[hybrid DFT (HSE06)] NaCa2Ta3O10 (I-4m2): calculated bandgap energy = 3.66 eV
[DFT-PBEsol] V4Ru2N (Fd-3m): calculated bandgap energy = 0.00 eV
[DFT (r2SCAN)] KRa2IO6 (R-3): calculated bandgap energy = 3.58 eV
[hybrid DFT (HSE06)] AgHS (P213): calculated bandgap energy = 2.82 eV
[PBE+D3] POF3 (P-3m1): calculated bandgap energy = 5.84 eV
[PBE0] KBrF6 (F-43m): calculated bandgap energy = 5.97 eV
[DFT (r2SCAN)] gamma-Cu3Sn (Fm-3m): calculated bandgap energy = 0.00 eV [experimental value: Cu3Sn (Cmcm): band gap = 0 eV (metallic, no gap)]
[DD-r²SCANH with spin-orbit coupling] Sr3Pb2O7 (Cmc21): calculated bandgap energy = 2.56 eV
[DFT (r2SCAN)] BeTa2O6 (P42/mnm): calculated bandgap energy = 3.08 eV
[r²SCAN+rVV10] CdAlCl4 (P-1): calculated bandgap energy = 3.33 eV
[DD-r²SCANH with spin-orbit coupling] Rb3TaS4 (I-43m): calculated bandgap energy = 4.72 eV
[HSE06 with spin-orbit coupling] Hg2MoSe2 (R3m): calculated bandgap energy = 0.26 eV
[hybrid DFT (HSE06)] rutile RuO2: calculated bandgap energy = 0.61 eV [experimental value: band gap = 0 eV (rutile, metallic, no gap)]
[r²SCAN+rVV10] TlBi2O4Br (P4/nmm): calculated bandgap energy = 0.00 eV
[DFT (r2SCAN)] cubic GaMo4Se8: calculated bandgap energy = 0.41 eV
[r²SCAN+U] Ba5FeCr2O8 (Pmmm): calculated bandgap energy = 0.91 eV
[hybrid DFT (HSE06)] Mg2NCl (P3m1): calculated bandgap energy = 3.01 eV
[r²SCAN+U] Cr3F8 (P-1): calculated bandgap energy = 1.76 eV
[hybrid DFT (HSE06)] Se15Br2Cl2 (C2): calculated bandgap energy = 1.58 eV
[r²SCAN+rVV10] PdCl2 (Imma): calculated bandgap energy = 0.00 eV
[r²SCAN+U] LiNi2O4 (P4122): calculated bandgap energy = 0.19 eV
[DFT (r2SCAN)] KSrNiSb (Pnma): calculated bandgap energy = 0.00 eV
[hybrid DFT (HSE06)] Na4ZnAs2 (R-3m): calculated bandgap energy = 1.21 eV
[G0W0 with spin-orbit coupling] LuMg2TaN4 (P4122): calculated bandgap energy = 1.66 eV